At the SevenNet-0 (machine-learned potential) level, the (100) face of orthorhombic TiIrO₄ (Cmmm) (thickness t = 12.8 Å) shows a surface energy per unit area of 0.65 J/m².
According to HSE06@PBE, the (010) surface of Ga3InN4 (Cm) (6.6 Å film) has a calculated band gap of 2.15 eV. Experimentally, In0.25Ga0.75N (alloy, wurtzite, P63mc) has a band gap of 2.71 eV (film, spectroscopic ellipsometry).
At the HSE06 level, the (10-10) surface of ScAlN2 (R-3m) (4.4 Å film) shows an ionization potential of 3.95 eV.
At the r²SCAN+rVV10 level, thortveitite-type Mn₂V₂O₇ (remark: not the ground state) shows a largest on-site spin moment of 3.942 μB. Experiment gives Mn2V2O7 (alpha, triclinic, P-1) an ordered moment of 5.19 μB (single crystal, for Mn, 4 K, single-crystal neutron diffraction refinement).
According to PBE, the (101̄0) face of hexagonal TiPdGe (P6̄2m) (thickness t = 15.4 Å) has a work function φ of 4.41 eV.
At the PBE level, ScVGe4 (F222) shows a formation energy per atom of -0.29 eV per atom.
According to optB86b-vdW, Va(Pt)⁰ (site 1 of 3) in monoclinic ZrPt₃Si₄ (Pm) (32-atom host supercell, chemical potentials taken from the elemental phases) (remark: doubtful: it includes the strain energy of another functional's geometry) has a ΔEf of 1.46 eV.
At the PBE level, the (101̄0) face of hexagonal TaSiC₂ (P6₃mc) (thickness t = 8.4 Å) (remark: doubtful) shows an average DOS within approximately ±0.2 eV of the Fermi level of 0.194 states/eV per atom.
According to PBE, the (112̄0) face of trigonal Ru₂Ni (P3̄m1) (thickness t = 5.3 Å) has a work function φ of 4.50 eV.
At the PBEsol level, La(Lu) in hexagonal LuH₃O₃ (P6₃) (substitution level 1/4) shows a lattice constant a of 6.229 Å, a c-axis length of 3.517 Å, a mean dopant-site bond length (CN = 15) of 2.640 Å and a relative variation of the volume per atom of 5.576 %.
According to PBEsol, N substituting for O (next to 2 Zr) in Ba2ZrSnO6 (P4/mmm) (1 in 24) has a total magnetic moment per cell of 1 μB and a largest on-site spin moment of 0.471 μB.
According to r2SCAN, Mo(Ta)⁰ in cubic TaV₄Mo (F4̄3m) (24-atom host supercell, chemical potentials taken from the elemental phases) (remark: doubtful: it includes the strain energy of another functional's geometry) has a ΔEf of 0.51 eV.
At the PET-OMat-S+D3(BJ) (machine-learned potential) level, Mo4S7Se (Cm) shows a modulus of rigidity (Hill average) of 35.48 GPa and a Hill Young's modulus EH of 88.05 GPa.
At the PBE level, a free-standing 2D crystal of orthorhombic PbSe (Cmcm) (thickness of 2 layers) shows an ionization potential of 4.42 eV.
At the SevenNet-0 (machine-learned potential) level, the (110) face of orthorhombic IrCo₃ (Cmc2₁) (thickness t = 4.4 Å) (remark: doubtful) shows a surface energy per unit area of 2.19 J/m².
According to GFN1-xTB (tight binding), trigonal B₆P₅N (P31m) has a B0 of 187 GPa.